| Compound | Space group | Case | measured | Functional | Remark | Result |
|---|---|---|---|---|---|---|
| Al1 Ni1 | No. 12 | - | - | DFT-PBE | - | electronic density of states near the Fermi level (within about 0.4 eV) 0.434 states/eV per atom |
| M'-YTaO4 | P2/c | (010) surface, 10.8 Å film | - | SevenNet-0 (machine-learned potential) | - | specific surface energy 0.63 J m-2 |
| Ge1 Hf4 O16 Si1 Sn2 | No. 47 | - | - | AM05 | - | calculated band-gap energy 2.03 eV |
| TaCl2I2 | Immm | - | a = 7.485 Å (single crystal, 295 K, single-crystal X-ray diffraction, on the paper's own axes) | r2SCAN+D3(BJ) | - | cell parameter a 7.511 Å; lattice parameter b 8.206 Å; unit-cell edge length c 9.848 Å |
| HfC | - | (110) film, about 10 Å thick, with Ti for the outermost Hf | - | DFT-PBEsol | - | work function 4.05 eV |
| Al6 Hf1 Nb1 | No. 12 | point defect Fe_Al (next to 8 Al, 3 Hf and 1 Nb), 1 in 18 | - | DFT (r2SCAN) | doubtful: it includes the strain energy of another functional's geometry | substitution energy E_sub 1.10 eV |
| Ga1 H1 Si1 Sr1 | No. 156 | (112̄0) slab, 4.2 Å film | - | DFT-PBE | - | ionisation energy 3.88 eV |
| Ni3Sn | Pmmn | (100) surface, 10.5 Å film | - | DFT (r2SCAN) | doubtful: it includes the strain energy of another functional's geometry | specific surface energy 1.57 J m-2 |
| fluorite-type CoSi2 | Fm-3m | (111) surface, 18.4 Å film | - | PET-MAD-S 1.6 (machine-learned potential) | - | specific surface energy 1.50 J m-2 |
| C1 N3 Ti8 | No. 21 | - | - | DFT-PBE | doubtful: it includes the strain energy of another functional's geometry | formation energy -1.15 eV/atom |
| O2 Pb1 Sn1 | No. 99 | sheet, 4 layers | - | rev-vdW-DF2 | - | cleavage energy 0.74 J m-2 |
| Ti | - | (10-10) film, about 13 Å thick, with Ta for the outermost Ti | - | DFT-PBE | - | average nearest-neighbour interatomic distance 2.810 Å; vertical distance between the top and bottom atoms 10.49 Å; distance from a substituted site to the nearest host atom in the film 2.773 Å |
| KAgAlF5 | Pmmm | - | - | DFT-PBEsol | doubtful | m_h* (harmonic average over directions) 4.913 m0 |
| D022-TiGa3 | I4/mmm | (100) surface, 3.8 Å film | - | DFT-PBE | - | electronic density of states near the Fermi level (within about 0.2 eV) 0.869 states/eV per atom |
| Ga1 N1 | - | (10-10) film, about 8 Å thick, with B for the outermost Ga | - | DFT-PBEsol | - | calculated direct band gap 2.073 eV |
| Ge3 Se8 Sn1 | No. 81 | point defect Si_Ge (site 1 of 2), 1 in 6 | - | PW91 | - | calculated max. energy gap near E_F 1.433 eV; calculated HOMO-LUMO energy gap ΔE_HL 1.433 eV |